DFT (PBE) predicts that Cr3P (I-42m) (-3% biaxial strain in the (110) plane, other dimensions held) (remark: doubtful) has a ΔE vs. the undeformed cell of 41.72 meV per atom.
DFT (PBEsol) gives La₂PdZn (No. 123) a formation energy per atom of -0.5 eV atom⁻¹.
MACE-MPA-0 (machine-learned potential) predicts that In₄P₂AsSb (No. 115) has a minimum optical phonon frequency ω_min at the Γ point (imaginary modes negative) of 46.21 cm-1.
DFT (PBEsol) gives LiNbO3-type ZnGeO3 (R3c) a lattice parameter a of 5.035 angstrom, a c of 13.09 angstrom, a calculated density of 6.448 g/cm^3, a mean nearest-neighbour (NN) spacing of 1.900 angstrom, a d_min(O–first shell) of 1.880 angstrom and a longest O–X distance (X = first-shell neighbor) of 1.977 angstrom.
DFT (PBEsol) gives TiTaRu₂ (No. 123) (uniaxial strain ε = -1% along [001]) a mean strain normal to the load axis of 0.474 %.
DFT (PBEsol) gives NbW2ReS8 (Pmm2) (+0.8% uniaxial strain along [001]) (remark: doubtful) an effective mass of electrons of 0.68 m₀.
MACE-MPA-0 (machine-learned potential) gives ordered Ta₀.₂₅Nb₀.₇₅C (No. 12) (remark: without LO-TO splitting) a highest Γ-point phonon frequency of 674 cm-1.
revPBE gives Heusler VCo₂Sn a net magnetic moment μ of 0.7 μB/atom. Experiment gives VCo2Sn (Fm-3m) a saturation moment per atom of 0.3 μB (L2_1).
DFT (PBEsol) predicts that an ultrathin sheet of NbSe₂ (under an in-plane biaxial strain of +1%) has a vacuum work function of 5.6 eV.
PET-OMat-S (machine-learned potential) predicts that CdCoO₃ (No. 123) (at p = 8 GPa) has a V/N of 10 Å³ per atom.
SevenNet-l3i5 (machine-learned potential) gives a sheet of GeBiSbTe4 (+0.5% biaxial strain in its plane) a ΔE vs. the undeformed cell of 0.287 meV per atom and a mean in-plane 2D stress (positive = tensile) of 0.398 N/m.
SevenNet-0 (machine-learned potential) gives MnCoPt (I4mm) (+0.5% biaxial strain in the (100) plane) a ΔE vs. the undeformed cell of -0.140 meV per atom and a mean in-plane stress (negative in compression) of -0.075 GPa.
DFT-LDA gives Cd₃B₂Sn₃C₂ (No. 187) (biaxial ε_∥ = -0.8%, (0001) plane) a computed energy gap of 0.0 eV.
DFT (PBEsol) predicts that Pb4HfZrSn2O12 (Amm2) has a hole effective mass (harmonic mean over directions) of 0.639 m₀.
PET-MAD-S 1.6+D3(BJ) (machine-learned potential) predicts that NaInO₂ (No. 166) (at p = 20 GPa) has a V/N of 11 Å³ per atom.
DFT (PBE) predicts that ordered WGe₀.₆Si₁.₄ (No. 42) has a formation energy per atom of -0.2 eV atom⁻¹.
DFT (PBEsol) predicts that NbP (Pnma) has a computed energy gap of 0.0 eV. As measured, NbP (I41md) has a band gap of 0 eV (a metal, no gap).
DFT (PBEsol) gives ordered InSb₀.₇₅P₀.₂₅ (No. 215) a minimum optical phonon frequency ω_min at the Γ point (imaginary modes negative) of 42.83 cm-1.
DFT (PBE) predicts that LaScSi2O7 (C2) (-3% biaxial strain in the (001) plane) has a lattice parameter a of 6.763 angstrom, a b of 8.627 angstrom, a c of 4.861 angstrom, a calculated density of 4.180 g/cm^3, a mean nearest-neighbour (NN) spacing of 1.738 angstrom and a d_min(Sc–first shell) of 2.051 angstrom.
PBE+D3(BJ) gives InOBr (No. 59) (uniaxial strain ε = +4.5% along [010]) a minimum optical phonon frequency ω_min at the Γ point (imaginary modes negative) of 50.06 cm-1, a mean high-frequency relative permittivity of 4.201 and an orientationally averaged refractive index in the long-wavelength limit of 2.050.
CHGNet 0.3.0 (machine-learned potential) predicts that SrAl₄O₇ (No. 15) has a V/N of 13 Å³ per atom. In experiments on it, the volume is 13.03 Å³/atom (diffraction).
HSE06@PBE gives ordered Ga₀.₅Al₀.₅Sb (No. 160) a computed direct gap E_g,dir of 0.626 eV.
DFT (r2SCAN) gives InTe (Fm-3m) (-1% biaxial strain in the (001) plane) (remark: without LO-TO splitting) a highest Γ-point phonon frequency of 94 cm-1.
PET-OMat-S (machine-learned potential) gives 36R-ZnS a formation energy per atom of -0.8 eV atom⁻¹. In the lab, ZnS (phase not stated) shows a formation enthalpy of -48.5 kcal/mol (298 K).